When WSnSe$_3$Te (space group P3m1) is calculated with r²SCAN+rVV10 (remark: without LO-TO splitting), the highest zone-center phonon frequency is 292 cm-1.

When PtPd$_2$In (space group P4/mmm) is calculated with rev-vdW-DF2 (remark: without LO-TO splitting), the highest zone-center phonon frequency is 195 cm-1.

Experimentally, In0.6Ga0.4As (alloy, F-43m) has a highest zone-centre phonon of 255 cm⁻¹ (far-infrared reflectivity). We ran DFT (r2SCAN) on In$_3$Ga$_2$As$_5$ (space group R3m) (remark: without LO-TO splitting) and found that its highest zone-center phonon frequency is 262 cm-1.

We ran DFT (r2SCAN) on MgLaScCd (space group F$\bar{4}$3m) (remark: without LO-TO splitting) and found that its highest zone-center phonon frequency is 211 cm-1.

Experiment gives CdAl2S4 (I-4) a highest zone-centre phonon of 447 cm⁻¹ (at room temperature, by Raman scattering, on a single crystal). When CdAl2S4 (space group P-42m) (on the lattice of MgAl2S4) is calculated with hybrid DFT (HSE06) (remark: without LO-TO splitting), the highest zone-center phonon frequency is 489 cm-1.

When Ir$_3$Ga$_2$Al (space group P4/mmm) is calculated with BEEF-vdW (remark: without LO-TO splitting), the highest zone-center phonon frequency is 363 cm-1.

When TiW$_2$C$_2$ (space group Immm) (on the lattice of TiNb2C2) is calculated with DFT (r2SCAN) (remark: without LO-TO splitting), the highest zone-center phonon frequency is 646 cm-1.

We ran DFT-PBEsol on BaCaZn$_2$Ga$_2$ (space group P$\bar{3}$m1) (remark: without LO-TO splitting) and found that its highest zone-center phonon frequency is 219 cm-1.

We ran DFT-PBEsol on CaZn4O5 (space group C2/m) (remark: without LO-TO splitting) and found that its highest zone-center phonon frequency is 518 cm-1.

When In$_3$GaSe$_2$S$_2$ (space group R3m) (-1.5% uniaxial strain along [11-20]) is calculated with rVV10 (remark: without LO-TO splitting), the highest zone-center phonon frequency is 273 cm-1.

When Hf$_2$VSe$_4$Te$_2$ (space group P3m1) (on the lattice of Hf2SnSe4Te2) is calculated with rVV10 (remark: without LO-TO splitting), the highest zone-center phonon frequency is 208 cm-1.

When Fe7Al2 (space group P-3m1) is calculated with DFT (r2SCAN) (remark: without LO-TO splitting), the highest zone-center phonon frequency is 354 cm-1.